Computed values

FeSeO4 in Pmn21, orthorhombic; HSE12 (remark: not the ground state); volume per atom: 12.3 Å^3/atom
beta1-Ni3Si, gold on the silicon site (Au_Si), x_Au = 11.1%; hybrid DFT (HSE06); N(E) within ~0.4 eV of EF: 0.595 states/eV per atom
Ta-Ru-Pt compound Ta2RuPt in I4/mmm, tetragonal, neutral tantalum vacancy (V_Ta), 32-atom supercell, referenced to the pure elements; DFT (r2SCAN); defect formation enthalpy ΔHf: 2.38 eV
CoNb3S6 (cobalt niobium sulfide) in P6322, hexagonal, antimony on the niobium site (Sb_Nb) (site 1 of 2), 1 out of 12; DFT (r2SCAN); average distance from the dopant site to its 6 nearest neighbors: 2.668 angstrom; change in cell volume per atom: 2.640 %
VMoGe4 (vanadium molybdenum germanide) in Cmmm, orthorhombic; DFT-LDA; N(E) within ~0.4 eV of EF: 0.402 states/eV per atom
Bi2Sb4Se3Te6 in Cm, monoclinic, ultrathin sheet, thickness of 2 layers; HSE06+D3(BJ) (remark: doubtful); ionization potential: 5.26 eV
D03 Fe3Si; DFT-LDA; N(E) within ~0.4 eV of EF: 1.034 states/eV per atom; spin polarisation near the Fermi level: 26.75 %; largest on-site spin moment: 2.340 Bohr magnetons; vs expt.: ordered moment = 2.15 μB (Cu2MnAl type, for Fe, Fe II site)
Rb2K2LiAgAs2 in P-1, triclinic; DFT (PBEsol); bulk modulus K: 19 GPa
Mg6Pd5Sn in Immm, (010) surface, 10.0 Å film; DFT (PBEsol); work function φ: 3.34 eV
Sr-Au-Al-Sn compound SrAu2AlSn in P4/nmm, tetragonal; DFT (PBEsol) (remark: doubtful); N(E) within ~0.4 eV of EF: 0.410 states/eV per atom
Mg-Hf-Zn compound MgHfZn2 in Fm-3m, cubic, cadmium on the magnesium site (Cd_Mg), 1 out of 8; DFT-LDA; N(E) within ~0.4 eV of EF: 0.343 states/eV per atom
Ti4Nb3Pt2 in P-3m1, neutral Nb vacancy (14-fold site), 36-atom cell, from the pure elements; hybrid DFT (HSE06) (remark: doubtful: it includes the strain energy of another functional's geometry); defect formation enthalpy ΔHf: 2.31 eV
KHoS2 (potassium holmium sulfide) in R-3m, rhombohedral, (11-20) surface plane, film thickness 8.0 Å; DFT (PBEsol) (remark: not the ground state); net spin moment: 1.00 μB/atom
K2NiF4-type Sr2RuO4; HISS; N(E) within ~0.4 eV of EF: 0.292 states/eV per atom
La3Pt2Pd2Ge4 (lanthanum platinum palladium germanide) in Immm, orthorhombic, neutral lanthanum vacancy (V_La) (14-fold site), 33-atom supercell, referenced to the pure elements; DFT (r2SCAN); defect formation enthalpy ΔHf: 4.46 eV
TiRh5As (titanium rhodium arsenide) in P4/mmm, tetragonal, neutral arsenic vacancy (V_As), 28-atom supercell, referenced to the pure elements; hybrid DFT (HSE06) (remark: doubtful: it includes the strain energy of another functional's geometry); defect formation enthalpy ΔHf: 4.97 eV
Mn2Rh6B (manganese rhodium boride) in Fm-3m, cubic, (111) surface plane, film thickness 4.5 Å; hybrid DFT (HSE06); net spin moment: 1.52 μB/atom
Zr2O (zirconium oxide) in P-3m1, trigonal; r2SCAN-L; N(E) within ~0.4 eV of EF: 0.351 states/eV per atom
SnSiGe2 in Pm; HISS; calculated widest DOS gap near the Fermi level EF: 0.285 eV; calculated energy gap between occupied and unoccupied states: 0.285 eV
Ca2YAu2AgIn3(010) slab in Amm2, orthorhombic, film thickness 6.8 Å; MGGAC; work function φ: 3.09 eV
Hf-Co-Al compound HfCoAl in P-62m, hexagonal, (10-10) surface plane, film thickness 17.7 Å; DFT (PBEsol); N(E) within ~0.2 eV of EF: 0.788 states/eV per atom
Mg2Ir2Si (magnesium iridium silicide) in C2/m, monoclinic, silver on the iridium site (Ag_Ir), 1 out of 12; OFR2; N(E) within ~0.4 eV of EF: 0.370 states/eV per atom
Ag2CdSnS3Se in Cm, monoclinic, cobalt on the silver site (Co_Ag), 1 out of 8; SCAN0 (remark: doubtful: the moment doesn't fit the electron count, so bands are partly filled on this k-mesh); calculated widest DOS gap near the Fermi level EF: 1.211 eV; calculated energy gap between occupied and unoccupied states: 0.000 eV; total magnetization of the cell: 3 Bohr magnetons; largest on-site spin moment: 2.625 Bohr magnetons
PtCoGe in P3m1, (11-20) surface, 4.0 Å film; DFT (r2SCAN) (remark: doubtful); work function φ: 4.65 eV
TiGa2F8 in C2/m, (010) surface, 3.4 Å film; DFT-LDA; CBM depth below vacuum: 6.11 eV
ScBr2I in C2/m, monoclinic, ultrathin sheet, 1-layer-thick film; DFT-LDA; calculated Eg^dir: 2.494 eV
Bi4V2O11 (bismuth vanadium oxide) in P-1, triclinic; hybrid DFT (HSE06); calculated widest DOS gap near the Fermi level EF: 3.550 eV; calculated energy gap between occupied and unoccupied states: 3.550 eV
Sc2Te (scandium telluride) in C2/m, monoclinic, (100) surface plane, film thickness 7.5 Å; PET-MAD-S 1.6 (machine-learned potential); surface formation energy: 0.60 J m⁻²
cubic antiperovskite Ca3GeO in Pm-3m; DFT (r2SCAN); cell parameter a: 4.705 angstrom; vs expt.: a = 4.728 Å (diffraction)
ordered Zr0.25Ti0.75PtSi in Pm, monoclinic, neutral platinum vacancy (V_Pt) (site 3 of 4), 24-atom supercell, referenced to the pure elements; hybrid DFT (HSE06) (remark: doubtful: it includes the strain energy of another functional's geometry); defect formation enthalpy ΔHf: 3.52 eV
alpha-RuI3 in R-3, rhombohedral; TM; N(E) within ~0.2 eV of EF: 1.215 states/eV per atom
CuAgB2F10 in P4, tetragonal; DFT (PBEsol); N(E) within ~0.4 eV of EF: 0.332 states/eV per atom; spin polarisation near the Fermi level: -51.20 %; largest on-site spin moment: 0.719 Bohr magnetons